## hexagonal diamond elemental silicon (P6₃/mmc, #194)
MACE-MPA-0 (machine-learned potential) results
atomic volume: 21 Å^3/atom
experiment: Si (Fd-3m): volume 20.02 Å³/atom (298 K, diffraction)

## K₄ZnCSe (R3m, #160), -2% (0001) biaxial strain
LDA results
atomic volume: 28 Å^3/atom

## L12-ordered Au₃Cu, +1% (001) biaxial strain
PBEsol+D3(BJ) results
atomic volume: 15 Å^3/atom
experiment: unstrained Au3Cu (Pm-3m): volume 15.76 Å³/atom (diffraction)

## GaGe (I-4m2, #119)
PBEsol results
atomic volume: 18 Å^3/atom

## NbMoS₄ (R3m, #160), +1.6% uniaxial deformation along [1-100]
GFN1-xTB (tight binding) results
atomic volume: 17 Å^3/atom

## Ti₄ZnPbC₂ (P-6m2, #187), -2% uniaxial deformation along [11-20]
PBE results
atomic volume: 15 Å^3/atom

## ordered NiSi₀.₂₅Ge₀.₇₅ (Pmn2₁, #31), +1% uniaxial deformation along [001]
PET-OMat-S (machine-learned potential) results
atomic volume: 13 Å^3/atom

## TiIr₃O₈ (C2/m, #12), at 10 GPa
PBEsol+U results
atomic volume: 10 Å^3/atom

## GeSi₃C₃Sn (P3m1, #156), -0.8% uniaxial deformation along [11-20]
PET-OMat-S (machine-learned potential) results
atomic volume: 14 Å^3/atom

## Sr2ZrRuO6 (P4/mmm)
SevenNet-0 (machine-learned potential) results
remark: not the ground state
atomic volume: 14 Å^3/atom

## ordered Al₁.₅In₀.₅NAs (P3m1, #156), P3m1-type order, 33% pairs of dissimilar atoms
CHGNet 0.3.0 (machine-learned potential) results
remark: doubtful: it relaxed to a cell whose proportions differ from the given one's by over 8%
atomic volume: 18 Å^3/atom

## rock-salt ZnTe (Fm-3m)
PET-MAD-S 1.6 (machine-learned potential) results
atomic volume: 24 Å^3/atom
experiment: ZnTe (F-43m): volume 28.08 Å³/atom (diffraction)